DFT results

* Rh3InPb2 (space group Cmmm, orthorhombic): DFT-PBEsol volume 18 Å³/atom
* CsY3S4 (space group R-3m): r²SCAN+rVV10 volume 24 Å³/atom
* Ta2Te2O11 (space group C2/c): r²SCANh volume 12 Å³/atom
* YGaTe (space group P4/nmm, tetragonal): r²SCAN+rVV10 volume 26 Å³/atom
* HfTi2Pb2C2 (space group R-3m): DFT (r2SCAN) volume 18 Å³/atom
* Li2TiN2 (space group P-3m1): r²SCAN+D4 volume 9 Å³/atom
* NbW2SeS4Cl (space group R3m, rhombohedral): r²SCAN+rVV10 volume 19 Å³/atom
* Li4Ca4Si2S5 (space group P-3m1, trigonal): DFT (r2SCAN) volume 20 Å³/atom
* Mg38GeO40 (space group I4/m, tetragonal): hybrid DFT (HSE06) volume 9 Å³/atom
* TlPaO4 (space group I41/a): DFT (r2SCAN) volume 13 Å³/atom
* LaThNiCuSi2 (space group P3m1): DFT (r2SCAN) volume 20 Å³/atom
* Ta2W2Co2PbSn (space group Pmma): DFT (r2SCAN) volume 19 Å³/atom
* PdTe3 (space group P-3m1, trigonal): r²SCAN+rVV10 volume 26 Å³/atom
* Ca2CuAlAs2Se (space group P2/m, monoclinic): DFT (r2SCAN) volume 22 Å³/atom
* K2CuAlAs2 (space group Ibam, orthorhombic): r²SCAN+rVV10 volume 23 Å³/atom
* Ca2Lu3GaSi2O12 (space group I41/acd): DFT (r2SCAN) volume 12 Å³/atom
* Cs4Te3Se (space group Cmmm, orthorhombic): r²SCAN+rVV10 volume 42 Å³/atom
* Co3Au2Al4 (space group I4/mmm, tetragonal): DFT (r2SCAN) volume 13 Å³/atom
* CsHf2Ti4GaSi9Te2 (space group P-4m2, tetragonal): r²SCAN+rVV10 volume 18 Å³/atom
* mercury selenide (space group C2/c, monoclinic): r²SCAN+rVV10 volume 28 Å³/atom; vs experimental value: HgSe (F-43m): volume = 28.07 Å³/atom (diffraction)
* Mg2Sn3Se8 (space group P2/c, monoclinic): r²SCAN+rVV10 volume 25 Å³/atom
* OsIr2 (space group Cmcm): r²SCAN+rVV10 volume 14 Å³/atom
* Sr2La2CoFeO8 (space group Amm2, orthorhombic): hybrid DFT (HSE06) volume 13 Å³/atom
* Ba6SrPdSn8O24 (space group Pmm2, orthorhombic): r²SCANh volume 14 Å³/atom
* RaPb2TeSe2 (space group P-3m1, trigonal): DFT (r2SCAN) volume 35 Å³/atom
* CaPtSn2 (space group Immm): DFT (r2SCAN) volume 24 Å³/atom
* CaTe2O5 (space group P42/nbc): DFT (r2SCAN) volume 17 Å³/atom; vs experimental value: CaTe2O5 (P21/c): volume = 16.87 Å³/atom (293 K, diffraction)
* ZnIn3S4 (space group P3m1, trigonal): r²SCAN+rVV10 volume 25 Å³/atom
* Al2Ta3Si2S12 (space group P-62m, hexagonal): DFT (r2SCAN) volume 20 Å³/atom
* Ti10Bi3O5 (space group C2/m, monoclinic): DFT (r2SCAN) volume 16 Å³/atom
* CsIr4Ge3 (space group P4/mmm, tetragonal): r²SCAN+rVV10 volume 21 Å³/atom
* MgCu4In (space group F-43m, cubic): DFT (r2SCAN) volume 14 Å³/atom